formula	symmetry	system	experiment	method	remark	result
Ba2Fe3PdAs4	Ibam	(110) surface	-	r²SCAN	-	γ_surf 0.82 J/m^2
RbSc₃In₃(NO₂)F₂₀	#6	start: r²SCAN	-	derived from DFT (r²SCAN)	-	band gap of the r2SCAN starting point for G0W0 3.39 eV
iron orthotitanate	#12	-	Fe2TiO4 (spinel, Fd-3m): saturation moment per atom 0.0514 μB	HSE06	the magnetic order is undecided	net magnetic moment μ 1.14 μ_B/atom
SrFe₂SiO₅	#9	-	-	r²SCAN+U	the magnetic order is undecided	net magnetic moment μ 0.00 μ_B/atom
Zr₃O(20-21) surface	#182	-	-	r²SCAN	-	E_vac − E_F 3.17 eV
Lu₄FeSbO₁₀	#6	-	-	r²SCAN+U	-	volume 12.5 Å³ per atom
Sb	Cmce	(010) surface	-	r²SCAN+D4	-	γ_surf 0.21 J/m^2
CoTa₂S₆	#2	-	-	r²SCAN+rVV10	-	ΔE_f -0.91 eV atom⁻¹
CuAuSe	Pbcm	-	-	r²SCAN+rVV10	-	mass density 9.51 g/cm3; decomposition energy ΔE_d (compound minus competing phases) 27 meV per atom; energy of cohesion 3.65 eV atom⁻¹
Be₃Al₂C₃(0001) surface	#166	-	-	r²SCAN	-	γ_surf 1.12 J/m^2
monazite-type lanthanum vanadate	-	without spin polarization	LaVO4 (P21/c): volume 13.91 Å³/atom (diffraction)	r²SCANh	-	volume 13.8 Å³ per atom
GaTiIrO5	Cc	-	-	r²SCAN+U	-	volume 10.5 Å³ per atom
SrCr₃Ga₅	#164	-	-	r²SCAN	-	mass density 5.93 g/cm3; decomposition energy ΔE_d (compound minus competing phases) 83 meV per atom; energy of cohesion 3.15 eV atom⁻¹; total DOS at the Fermi energy 0.33 per eV per atom
Ca2(BO3)F	Pnma	-	-	r²SCAN	-	net magnetic moment μ 0.00 μ_B/atom
vanadium(III) oxyfluoride	#10	-	-	r²SCAN+U	-	volume 10.8 Å³ per atom
beryllium arsenide	#206	-	-	r²SCAN	-	shear modulus G 64 GPa; tensile modulus 154 GPa